Computed values

## rock-salt LaSb (Fm-3m)
DFT-PBE results
cell volume per atom: 35 A^3/atom
experiment: volume 34.17 Å³/atom (diffraction)

## hexagonal Na3Sb (P6_3/mmc), at p = 1 GPa
CHGNet 0.3.0 (machine-learned potential) results
cell volume per atom: 29 A^3/atom
experiment: Na3Sb (P63/mmc) at ambient pressure: volume 29.48 Å³/atom (diffraction)

## Si4C3Ge (P3m1)
rVV10 results
cell volume per atom: 14 A^3/atom

## WMoS2Te2 (Cm), (100) biaxial strain, ε = +1.5%
r2SCAN+D3(BJ) results
cell volume per atom: 23 A^3/atom

## tetragonal SrRuO3 (I4/mcm), (001) biaxial strain, ε = -0.8%
MACE-MPA-0 (machine-learned potential) results
cell volume per atom: 12 A^3/atom
experiment: unstrained SrRuO3 (Pnma): volume 12.08 Å³/atom (diffraction)

## MnAuP (P-62m)
SevenNet-l3i5 (machine-learned potential) results
remark: doubtful: it relaxed to a cell whose proportions differ from the given one's by over 8%
cell volume per atom: 16 A^3/atom

## Ba2Hf2N3F3 (P-4m2)
PET-MAD-S 1.6+D3(BJ) (machine-learned potential) results
cell volume per atom: 15 A^3/atom

## BiSb3STe5 (R3m)
PBE+D3(BJ) results
cell volume per atom: 30 A^3/atom

## Ti (Im-3m), at 2 GPa
GFN1-xTB (tight binding) results
cell volume per atom: 18 A^3/atom
experiment: Ti (Im-3m) at ambient pressure: volume 17.68 Å³/atom (298 K, diffraction)

## Ga3LuO6 (R3)
MACE-MPA-0 (machine-learned potential) results
cell volume per atom: 11 A^3/atom

## Pb3ZrHf2O9 (P4mm)
rev-vdW-DF2 results
cell volume per atom: 14 A^3/atom

## Hf2Si6C5Ge3 (P3m1)
rev-vdW-DF2 results
cell volume per atom: 15 A^3/atom

## SiGe (P1), at p = 2.5 GPa
DFT-PBE results
cell volume per atom: 19 A^3/atom

## TaNiAl2 (I4/mmm), at p = 4.5 GPa
DFT-PBEsol results
cell volume per atom: 14 A^3/atom

## wurtzite MgO
r2SCAN+D4 results
cell volume per atom: 12 A^3/atom
experiment: MgO (Fm-3m): volume 9.35 Å³/atom (300 K, diffraction)

## Fe2Si3 (P-4c2)
PET-OMat-S+D3(BJ) (machine-learned potential) results
cell volume per atom: 12 A^3/atom

## TaN (P63/mmc)
DFT-PBE results
cell volume per atom: 11 A^3/atom
experiment: volume 9.89 Å³/atom (diffraction)

## SnSi2 (P6/mmm)
DFT-PBEsol results
cell volume per atom: 20 A^3/atom

## IrSi (Pm-3m)
PET-OMAD-S (machine-learned potential) results
cell volume per atom: 13 A^3/atom
experiment: IrSi (Pnma): volume 13.99 Å³/atom (diffraction)

## K3Na2Cl5 (Immm)
DFT-PBEsol results
cell volume per atom: 27 A^3/atom

## ZnLa2O4 (I4/mmm)
MACE-MPA-0+D3(BJ) (machine-learned potential) results
cell volume per atom: 14 A^3/atom

## Nb2CN (R-3m), +1.6% [0001] uniaxial strain
DFT-PBE results
cell volume per atom: 11 A^3/atom

## alpha-As, +1.2% [1-100] uniaxial strain
PBE+D3(BJ) results
cell volume per atom: 21 A^3/atom
experiment: unstrained As (R-3m): volume 21.33 Å³/atom (78 K, diffraction)

## Na2S (P6_3/mmc)
PBEsol+D3(BJ) results
cell volume per atom: 18 A^3/atom
experiment: Na2S (Fm-3m): volume 23.39 Å³/atom (diffraction)

## Ta2VNb3C6 (C2/m), +0.75% biaxial strain in the (100) plane
DFT-r2SCAN results
cell volume per atom: 11 A^3/atom

## Al3PAsSb (P3m1), (0001) biaxial strain, ε = -1.5%
DFT-r2SCAN results
cell volume per atom: 24 A^3/atom

## HgZnTe2 (P-4m2)
DFT-PBEsol results
cell volume per atom: 31 A^3/atom

## Ca2LaSiP (P4mm)
DFT-r2SCAN results
cell volume per atom: 33 A^3/atom

## rutile GeO2 (P4_2/mnm)
rigid-ion Morse (force field) results
cell volume per atom: 9 A^3/atom
experiment: volume 9.23 Å³/atom (diffraction)

## SbBN2 (R3m)
PET-OMat-S (machine-learned potential) results
cell volume per atom: 11 A^3/atom

## Pt (Im-3m)
EAM (force field) results
cell volume per atom: 15 A^3/atom
experiment: Pt (Fm-3m): volume 15.08 Å³/atom (diffraction)

## InGa2P3 (I-4m2), (110) biaxial strain, ε = +1.5%
GFN1-xTB (tight binding) results
cell volume per atom: 24 A^3/atom